First-principles data

MS-PBEl predicts that orthorhombic Hf2TiZr6Ag3 in Cmmm ((001) biaxial strain, ε = +1.5%) has a near-Fermi-level density of states (DOS, window half-width ≈ 0.4 eV) of 0.871 states/eV per atom. PBEsol predicts that orthorhombic Ca2Mg2SiGe in Pmc2_1 has a B0 of 51 GPa. PBEsol0 gives trigonal KIrS2 in P-3m1 (using the KIrSe2 cell parameters) a computed band gap of 2.90 eV. r2SCAN gives rhombohedral aluminum carbide (under uniaxial strain of -0.5% in the [1-100] direction) a c of 24.94 angstrom, a density of 2.997 g/cm3, an avg. NN distance rNN of 1.959 angstrom, a shortest C–neighbor distance in the first coordination shell of 1.914 angstrom, a maximum first-shell bond length around carbon of 2.168 angstrom and a mean transverse normal strain of 0.107 %. When unstrained Al4C3 (D71, R-3m) is measured, the density is 2.95 g/cm³. When unstrained Al4C3 (R-3m) is measured, a = 3.338, c = 24.989 Å (X-ray diffraction). PBEsol gives stannite Cu2HgSnSe4 in I-42m (+4.5% [001]/[110] shear strain) (remark: without LO-TO splitting) a highest Γ-point phonon frequency of 224 cm-1. r2SCAN predicts that orthorhombic Cs2CdS2 in Ibam ((010) biaxial strain, ε = -1.6%) (remark: without LO-TO splitting) has a highest Γ-point phonon frequency of 274 cm-1. PET-MAD-S 1.6 (machine-learned potential) predicts that orthorhombic TiAl2Si in Cmcm has a B0 of 102 GPa. r2SCAN gives B1 scandium monoselenide ((110) biaxial strain, ε = -0.75%) an average volume per atom of 20.2 Å3/atom. Measurements on unstrained ScSe (Fm-3m) find a volume of 20.09 Å³/atom (diffraction). HISS predicts that rhombohedral CaMnF6 in R-3 (under uniaxial strain of -1.5% in the [0001] direction) has a lowest zone-center optical phonon frequency (negative if imaginary) of 50.89 cm-1. SOGGA gives tetragonal CuAgCoBr4 in I-4 a net magnetic moment μ of 0.43 μB per atom. rVV10 gives cubic CH4 (methane) in I-43m (P = 0.5 GPa) (remark: doubtful: two programs disagree under rVV10) an average volume per atom of 8.0 Å3/atom. r2SCAN predicts that monoclinic Rb2HOCl in P2_1/m has a density of 3.068 g/cm3, an avg. NN distance rNN of 2.114 angstrom, a cell length a of 6.633 angstrom, a unit cell dimension b of 4.448 angstrom, a c of 8.603 angstrom and a ∠(a, c) of the conventional cell of 107.7 deg. BLYP predicts that orthorhombic Cu2ZnSiS2Se2 in Fmm2 ((001) biaxial strain, ε = -1%) has an average volume per atom of 21.2 Å3/atom. PBEsol+DMFT predicts that Heusler NbRu2Al ((001) biaxial strain, ε = +0.5%) has a largest screened d-shell local moment in the paramagnetic phase of 0.000 μ_B and a maximum equal-time d-shell moment of 1.650 μ_B. r2SCAN gives NaLa2RbTe4 in P2/m an orientationally averaged effective hole mass (harmonic average) of 0.516 mₑ. MACE-MPA-0 (machine-learned potential) predicts that tetragonal Ti4RhPd in P4/mmm has a Hill shear modulus of 65.36 GPa, a Young's modulus (Voigt–Reuss–Hill average) of 174.0 GPa, a single-crystal elastic constant C11 of 253.7 GPa, a single-crystal elastic constant C12 of 126.3 GPa, a single-crystal elastic constant C13 of 140.3 GPa and a single-crystal elastic constant C33 of 227.1 GPa.